First-principles data

Formula	Space group	System	experiment	Theory	Remark	Result
Ga2AlAs3	P3m1	(11-20) face, 4.1 Å film	-	DFT (PBEsol)	-	calculated direct band gap 1.725 eV
HfO2	P42/nmc	(100) surface, 7.1 Å film	HfO2 (phase not stated): electron affinity = 2.7 eV	revPBE	-	electron affinity χ 1.69 eV
TiPdSi2	P21/m	-	-	revTPSS	-	density of states N(E) averaged over approximately EF ± 0.4 eV 0.421 states/eV per atom
In3SbAs2	Cmc2_1	-	-	DFT (PBEsol)	-	density 5.639 g/cm³; average nearest-neighbour interatomic distance 2.669 angstrom; unit-cell parameter a 13.19 angstrom; lattice parameter b 7.612 angstrom; cell parameter along the c axis 7.228 angstrom; Sb–neighbour distance averaged over the 4 closest atoms 2.814 angstrom
Cu3AgO2	R-3m	-	-	DFT (PBEsol)	doubtful	average electronic part of the relative permittivity 9.496; directionally averaged long-wavelength refractive index 3.082
SiGe3O8	P3	-	-	DFT (PBE)	doubtful: the cell and its end members may not have kept one structure	enthalpy of mixing ΔH_mix from the P6322 end members SiO2 and GeO2 7.237 meV atom⁻¹
VAl	P-6m2	neutral V vacancy, 36-atom cell	-	DFT (PBEsol)	-	avg. 1NN radial relaxation around the defect (+ outward, − inward) 0.046 angstrom; largest host-atom relaxation distance 0.146 angstrom
Mg2Ge	-	slab model of the (111) surface, about 11 Å thick	-	PBE0@PBE	-	calculated direct band gap 1.920 eV
MgCd2Te3	Imm2	(010) surface, 20.6 Å film	-	PBE+D3	-	ionisation energy 5.48 eV
Sc3InGa4N8	P1	-	-	PET-MAD-S 1.6 (machine-learned potential)	-	polycrystalline shear wave velocity 3.550 km/s; elastic Debye temperature θD 503.6 K
CoFe2O4	Fd-3m	-	-	LDA (VWN)	-	density of states N(E) averaged over approximately EF ± 0.4 eV 0.946 states/eV per atom; spin polarisation near the Fermi level -90.11 %; highest spin moment of any atom 2.111 μB
SiGeN2O	P21	(100) surface, 14.5 Å film	-	HSE06@PBE	-	calculated bandgap 4.26 eV
rutile GeO2	-	neutral vacancy on the germanium sublattice (V_Ge), 48-atom cell, O-rich	-	PBEsol+D3(BJ)	doubtful: it includes the strain energy of another functional's geometry	defect formation enthalpy ΔHf 6.17 eV
ScBiAl2O6	R3	germanium at the bismuth position (Ge_Bi), 1 in 4	-	r2SCAN meta-GGA	-	net spin magnetisation per cell 0.999 μB; highest spin moment of any atom 0.322 μB
Ta5VN6	P-6	-	-	MACE-MPA-0 (machine-learned potential)	-	cell volume per atom 10.9 Å³ per atom
tetragonal WO3	P4/nmm	neutral vacancy on the tungsten sublattice (V_W), 32-atom cell	-	DFT (PBE)	-	avg. 1NN radial relaxation around the defect (+ outward, − inward) 0.051 angstrom; largest host-atom relaxation distance 0.279 angstrom
ZrO2	Pnma	(001) face, 19.4 Å film	bulk ZrO2 (monoclinic, P21/c): smallest direct gap = 5.3 eV (electron energy loss spectroscopy)	HSEsol	-	calculated direct band gap 5.451 eV
CSi5	C2/m	-	-	DFT (PBE)	-	cell volume per atom 16.5 Å³ per atom
Ru3RhAl4	Im-3m	nickel at the rhodium position (Ni_Rh), 1 in 4	-	r²SCAN+rVV10	-	density of states N(E) averaged over approximately EF ± 0.4 eV 0.610 states/eV per atom
SnGeSe4	I-4	neutral vacancy on the germanium sublattice (V_Ge), under +0.8% of biaxial strain in the (001) plane, 30-atom cell	-	DFT (PBEsol)	-	avg. 1NN radial relaxation around the defect (+ outward, − inward) -0.608 angstrom; largest host-atom relaxation distance 0.894 angstrom
half-Heusler LiZnAs	-	-	-	DFT (PBE)	-	cell volume per atom 17.8 Å³ per atom
Ga2Al2GeO8	C2/m	Pb substituting for Ga, 1 in 4	-	DFT (PBE)	-	unit-cell parameter a 12.65 angstrom; lattice parameter b 3.066 angstrom; cell parameter along the c axis 9.567 angstrom; average distance from the impurity site to the 6 nearest atoms 2.291 angstrom; change in cell volume per atom 6.842 %
Ge3Si	P3m1	-	-	r2SCAN meta-GGA	-	calculated largest energy gap near the Fermi level 0.325 eV; calculated HOMO-LUMO gap 0.325 eV
Cd8Zn4Se3S5Te4	P1	-	-	PBE+D3	doubtful: it includes the strain energy of another functional's geometry	heat of formation -0.60 eV/atom